First-principles data

FeCoAl [P63/mmc] was studied in MACE-MPA-0 (machine-learned potential), where its lowest zone-centre optic mode frequency (negative when imaginary) equals -175.6 cm^-1.
CS14 [R-3m, #166] (pressurized to 0.5 GPa) was studied in r2SCAN+D3(BJ), where its V/N equals 25 A^3/atom. In experiments on CS14 (R-3m) at ambient pressure, the volume is 25.30 Å³/atom (diffraction).
In4Ti5 [I4/mmm, #139] (+6.75% shear deformation between [100] and [001]) was studied in vdW-DF-C09, where its electronic density of states near the Fermi level (within about 0.2 eV) equals 0.801 states/eV per atom.
Within DFT (r2SCAN), AuCaBa2 [Pmmn, #59] ((100) in-plane biaxial strain of -1.6%) is found to have a lattice constant a of 4.316 Å, a cell length b of 11.14 Å, a c-axis length of 7.327 Å, a density of 4.824 g/cm³, a mean NN distance of 3.172 Å and a minimum first-shell coordination distance d_min of Ca of 2.953 Å.
Within PBEsol+DMFT, ZnIr2Ti2 [P4/mbm, #127] (at the lattice parameters of Hf2Ir2Zn) is found to have a largest long-lived d-shell local moment in the paramagnetic state of 0.144 μB, a largest instantaneous d-electron local moment of 1.578 μB and a quasiparticle mass renormalisation of 1.129.
Within PET-OMat-S (machine-learned potential), SnScCuSe4 [Imma, #74] is found to have a lowest zone-centre optic mode frequency (negative when imaginary) of 46.00 cm^-1.
Within PBEsol+DMFT, CoCaSb2 [P4/nmm, #129] (pressurized to 2 GPa) is found to have a calculated VBM–CBM gap of 0.0 eV.
Within DFT (PBEsol), Rh2SrSi2 [I4/mmm, #139] is found to have an elastic-constant Debye temperature TD of 433.1 K.